Computed values

In experiments on Bi2 Te1 (P-3m1), a = 4.469, c = 17.922 Å (295 K, synchrotron powder XRD). LDA predicts that Bi2 Te1 (space group P-3m1, trigonal) has a ρ of 9.097 g cm⁻³, an average distance from each atom to its closest neighbor of 3.075 angstrom, a unit cell dimension a of 4.438 angstrom, a c lattice constant of 17.52 angstrom and a mean first-shell distance at the Bi site of 3.094 angstrom.
PBE+D3(BJ) predicts that Mo1 O2 Se2 Ti1 (space group P-6m2, hexagonal) has a ρ of 6.161 g cm⁻³, an average distance from each atom to its closest neighbor of 2.321 angstrom, a unit cell dimension a of 2.943 angstrom, a c lattice constant of 11.99 angstrom and an average distance from the O site to its 3 nearest neighbors of 2.078 angstrom.
PBEsol predicts that C3 Si5 (space group R3m, rhombohedral) has a ρ of 3.000 g cm⁻³, an average distance from each atom to its closest neighbor of 1.880 angstrom, a unit cell dimension a of 3.125 angstrom, a c lattice constant of 34.65 angstrom and an average distance from the C site to its 4 nearest neighbors of 1.863 angstrom.
LDA predicts that Hf1 N3 Ti1 W1 (space group P3m1, trigonal) has a ρ of 12.49 g cm⁻³, an average distance from each atom to its closest neighbor of 2.142 angstrom, a unit cell dimension a of 3.042 angstrom, a c lattice constant of 7.500 angstrom and an average distance from the W site to its 6 nearest neighbors of 2.156 angstrom.